1. Zn₂Cd₂Mg₃O₇ in Cm, copper-on-magnesium substitution (site 3 of 3), 1 in 9: r2SCAN meta-GGA total magnetization of the cell 1 μ_B, largest local magnetic moment (spin contribution) 0.665 μ_B
2. SrTcO3, (110) film, about 10 Å thick (on the ordered crystal's own axes): DFT (PBEsol) a 4.231 Å, lattice constant b 6.897 Å, mean nearest-neighbor separation 1.971 Å, thickness d from the bottommost to the topmost atom 9.153 Å
3. Ga₃RhSc₄, film with its surfaces parallel to the (110) planes, about 9 Å thick: HSE12s electron work function 3.88 eV
4. GaIr₅Mg₂B₂ in P4/mbm, zinc-on-gallium substitution, 1 in 4: PET-MAD-S 1.6 (machine-learned potential) substitution energy E_sub 0.58 eV
5. lithium cadmium borate (LiCdBO₃) in P1̄, (001)-oriented surface, 11.0 Å film: BEEF-vdW EA 3.39 eV
6. CrMo₄Nb in P4/mmm: MACE-MPA-0 (machine-learned potential) Voigt–Reuss–Hill shear modulus 104.0 GPa, polycrystalline Young's modulus (Hill) 278.9 GPa, elastic modulus C11 494.9 GPa, elastic modulus C12 175.4 GPa, elastic modulus C13 184.9 GPa, elastic modulus C33 540.4 GPa
7. manganese disulfide (MnS₂), 2D form: r²SCAN+rVV10 EA 5.44 eV
8. Au₄Ti in C2/m, gallium-on-gold substitution, 1 in 24: r2SCAN meta-GGA substitution energy E_sub 0.67 eV
9. NbPtSi in Pnma, (001) surface, 14.7 Å film: DFT-LDA electron work function 4.53 eV
10. ZnHg₂Cd₂S₅ in Cm: HSE12s calculated Eg (direct) 1.555 eV
11. Co₅Fe₂Ti(100) surface in I4/mmm, 3.9 Å film: PET-OMat-S (machine-learned potential) γ_surf 2.25 J m⁻²
12. Yb3Pt4 in R-3: r2SCAN meta-GGA (remark: doubtful) a 13.08 Å, lattice constant c 5.636 Å [measured: a = 12.888, c = 5.629 Å (diffraction)]